orthorhombic NiGe(011) surface, nonmagnetic calculation by r2SCAN+rVV10 => workfunction 4.80 eV
BiNiTe(110) surface [P2₁3, No. 198], nonmagnetic calculation by r2SCAN+rVV10 => surface energy per unit area 0.75 J/m^2
Ti₆AuIn(201) surface [Pm-3, No. 200] by PBEsol => workfunction 3.99 eV
Zr₆CoSb₂ [P-62m, No. 189] by r²SCAN => crystal density 7.38 g/cm3, decomposition energy ΔEd (compound minus competing phases) -34 meV atom⁻¹, crystal binding energy relative to isolated atoms 5.49 eV/atom, density of states at the Fermi level 0.66 per eV per atom
Ba₃Ru₂O₉ [R-3c, No. 167] by r²SCAN => magnetic moment 0.29 μB per atom
CuIn2PS2 [I-4m2] by r2SCAN+rVV10 => crystal density 4.79 g/cm3, decomposition energy ΔEd (compound minus competing phases) 16 meV atom⁻¹, crystal binding energy relative to isolated atoms 3.71 eV/atom
GdPt₂Si₂ [P4/nmm, No. 129] by r2SCAN+rVV10 => cell volume per atom 17.2 Å³/atom; vs expt.: volume = 17.17 Å³/atom (diffraction)
alpha-Bi₂Te₃, temperature: 300 by Boltzmann equation in the hybrid HSE06+D3 (remark: relaxed again to a c axis 7% shorter than its try's) => average lattice thermal conductivity at 300 K from the Boltzmann transport equation (HSE06) 2.19 W/m·K, HSE06-BTE phonon thermal conductivity at 300 K, minimised over all directions 1.47 W/m·K, max/min LTC anisotropy at 300 K (DFT-HSE06 + BTE) 1.73, HSE06-BTE average phonon linewidth normalized by frequency at 300 K 1.70 %, relative coherence contribution to the lattice thermal conductivity at 300 K (BTE, HSE06) 4.00 %; vs expt.: thermal conductivity = 1.6 W/(m K) (lattice part, approximate)